When potassium iodate (R3c) is calculated with r²SCAN, the volume per atom is 18 Å3/atom. In the lab, KIO3 (P1) shows a volume of 17.78 Å³/atom (diffraction). When In1 Rh1 Sc2 (Fm-3m) is calculated with r²SCAN+rVV10, the volume per atom is 19 Å3/atom. When KLi3PbO4 (P-1) is calculated with r²SCAN, the volume per atom is 12 Å3/atom. Experiment gives it a volume of 12.34 Å³/atom (diffraction). When Ba7Au5 (C2/m) is calculated with r²SCAN, the volume per atom is 41 Å3/atom. We ran HSE on In1 La2 N1 (Cmcm) and found that its volume per atom is 24 Å3/atom. We ran r²SCAN+rVV10 on As1 In4 Se3 (I4/mmm) and found that its volume per atom is 24 Å3/atom. We ran HSE06+D3 on LaBO3 (Pnma) and found that its volume per atom is 12 Å3/atom. In the lab, LaBO3 (Pnma) shows a volume of 12.39 Å³/atom (296 K, diffraction). When F6 Li1 Os1 (R-3) is calculated with r²SCAN, the volume per atom is 13 Å3/atom. When Au1 S1 Zr3 (Cmcm) is calculated with r²SCAN+rVV10, the volume per atom is 20 Å3/atom. When orthorhombic germanium selenide is calculated with vdW-DF3-opt2, the volume per atom is 23 Å3/atom. In the lab, it shows a volume of 22.91 Å³/atom (diffraction). We ran r²SCAN on As4 Ca1 Rh6 (P-6m2) and found that its volume per atom is 16 Å3/atom. Experiment gives As4 Ca1 Rh6 (P-6m2) a volume of 15.33 Å³/atom (diffraction). We ran r²SCANh on PZT 75/25 (Pm) and found that its volume per atom is 14 Å3/atom. We ran r²SCAN+U on β-nickel pyrophosphate and found that its volume per atom is 11 Å3/atom. In experiments on Ni2P2O7 (P21/c), the volume is 10.71 Å³/atom (diffraction). When sodium tellurite (P2₁/c) is calculated with r²SCAN, the volume per atom is 14 Å3/atom. Experimentally, Na2TeO3 (P21/c) has a volume of 14.67 Å³/atom (diffraction). When CsVN2 (Fd-3m) is calculated with r²SCAN, the volume per atom is 18 Å3/atom. When Hf2Pt (I4/mmm) is calculated with r²SCAN, the volume per atom is 19 Å3/atom. We ran r²SCAN on In1 Na4 O24 Sc3 Si8 (P2) and found that its volume per atom is 11 Å3/atom. We ran r²SCAN on Al1 Au1 La1 (Pnma) and found that its volume per atom is 23 Å3/atom. When In2TeSe (P-6m2) is calculated with HSEsol, the volume per atom is 32 Å3/atom. When C2 Hg1 N2 (I-42d) is calculated with r²SCAN+rVV10, the volume per atom is 20 Å3/atom. In the lab, C2 Hg1 N2 (I-42d) shows a volume of 20.90 Å³/atom (diffraction). We ran r²SCAN on lithium metavanadate (R-3) and found that its volume per atom is 10 Å3/atom. When Cu7 Zn9 (Pm-3m) is calculated with r²SCAN, the volume per atom is 13 Å3/atom. We ran r²SCAN on zinc pyrovanadate (P2₁/c) and found that its volume per atom is 12 Å3/atom. As measured, Zn2V2O7 (C2/m) has a volume of 12.71 Å³/atom (diffraction). We ran r²SCAN on Ge3 P4 (P-43m) and found that its volume per atom is 20 Å3/atom. We ran optB86b-vdW on Ag2 Hg1 Se3 Sn1 Te1 (Cm) and found that its volume per atom is 29 Å3/atom. We ran HSE on gallium arsenate (C222₁) and found that its volume per atom is 16 Å3/atom. Experiment gives GaAsO4 (P3121) a volume of 13.61 Å³/atom (173 K, diffraction). When Ge1 Mg1 Ni1 (Pnma) is calculated with r²SCAN+rVV10, the volume per atom is 15 Å3/atom. In experiments on it, the volume is 15.25 Å³/atom (293 K, diffraction). We ran r²SCAN+rVV10 on Bi3 Cu1 Nd5 (P6₃/mcm) and found that its volume per atom is 29 Å3/atom. We ran r²SCAN on Mn1 Mo2 S4 (C2/m) and found that its volume per atom is 17 Å3/atom. When MgPd2In4 (P4/mmm) is calculated with r²SCAN, the volume per atom is 20 Å3/atom. We ran r²SCAN+rVV10 on Bi2 Mg1 (C2/m) and found that its volume per atom is 29 Å3/atom. We ran r²SCAN on Fe1 P1 V1 (Pnma) and found that its volume per atom is 11 Å3/atom.